DFT results

Task: estimate the r2SCAN meta-GGA result for orthorhombic Hf20Ir11 (#38) (spin-paired calculation).
Answer: volume 19.3 Å³ per atom

Task: estimate the r2SCAN meta-GGA result for monoclinic Ca2AgSi2 (#12).
Answer: volume 22.1 Å³ per atom

Task: estimate the r2SCAN meta-GGA result for orthorhombic LaSb3O9 (#63).
Answer: volume 13.2 Å³ per atom
As measured, LaSb3O9 (P21/m) has a volume of 13.25 Å³/atom (293 K, diffraction).

Task: estimate the r2SCAN meta-GGA result for cubic Rh7In (#225).
Answer: volume 14.4 Å³ per atom

Task: estimate the r2SCAN meta-GGA result for orthorhombic MgCu7Al5 (#44).
Answer: volume 13.6 Å³ per atom

Q: What does r2SCANh give for CuMg28AuAl2O32 (Cmmm)?
A: The volume is 9.4 Å³ per atom.

Task: estimate the r2SCAN meta-GGA result for monoclinic U6Ni3Cu3Sb8 (#5).
Answer: volume 21.9 Å³ per atom

Q: What does r2SCAN meta-GGA give for Ba2SrSeO6 (Fm-3m)?
A: The volume is 14.7 Å³ per atom.

Q: What does r2SCAN meta-GGA give for Sr2CaWO6 (P21/c)?
A: The volume is 13.9 Å³ per atom.
In experiments on Sr2CaWO6 (P21/c), the volume is 13.84 Å³/atom (293 K, diffraction).

Q: What does GGA-PBEsol give for rhombohedral BaCu2Ga (#166)?
A: The volume is 21.8 Å³ per atom.

Task: estimate the r2SCAN meta-GGA result for monoclinic SnTe3 (#11).
Answer: volume 35.3 Å³ per atom

Q: What does r2SCANh give for orthorhombic BaAu2SiSe4 (#20)?
A: The volume is 27.5 Å³ per atom.

Q: What does r2SCAN meta-GGA give for orthorhombic Er3GaS6 (#58)?
A: The volume is 19.9 Å³ per atom.
Measurements on Er3GaS6 (Cmc21) find a volume of 21.75 Å³/atom (diffraction).

Task: estimate the r2SCAN+rVV10 result for cubic Li3Sb (lithium antimonide) (#225) (spin-paired calculation).
Answer: volume 17.4 Å³ per atom
Measurements on Li3Sb (Fm-3m) find a volume of 17.64 Å³/atom (diffraction).

Q: What does r2SCAN meta-GGA give for Li2C2O4 (P21/c)?
A: The volume is 9.6 Å³ per atom.

Q: What does optB86b-vdW give for HfW2O8 (C2/m)?
A: The volume is 14.7 Å³ per atom.

Q: What does r2SCAN meta-GGA give for orthorhombic HfGe (#63)?
A: The volume is 18.1 Å³ per atom.

Task: estimate the HSE06 hybrid DFT result for Cs2SiS3 (C2/m).
Answer: volume 34.5 Å³ per atom

Task: estimate the r2SCAN+rVV10 result for MnNi3Ge2 (P21/m).
Answer: volume 12.4 Å³ per atom

Q: What does r2SCANh give for monoclinic Cu2HgSnTeSe3 (#8)?
A: The volume is 25.9 Å³ per atom.

Task: estimate the r2SCAN+rVV10 result for tetragonal Rb2Cu2ZrS4 (#132).
Answer: volume 23.8 Å³ per atom

Task: estimate the r2SCAN meta-GGA result for monoclinic FePt3Sb8 (#10).
Answer: volume 23.2 Å³ per atom

Q: What does r2SCAN meta-GGA give for hexagonal WMoC2 (#187)?
A: The volume is 10.4 Å³ per atom.

Q: What does r2SCAN meta-GGA give for cubic Ca3Al2Ge3O12 (#230)?
A: The volume is 11.1 Å³ per atom.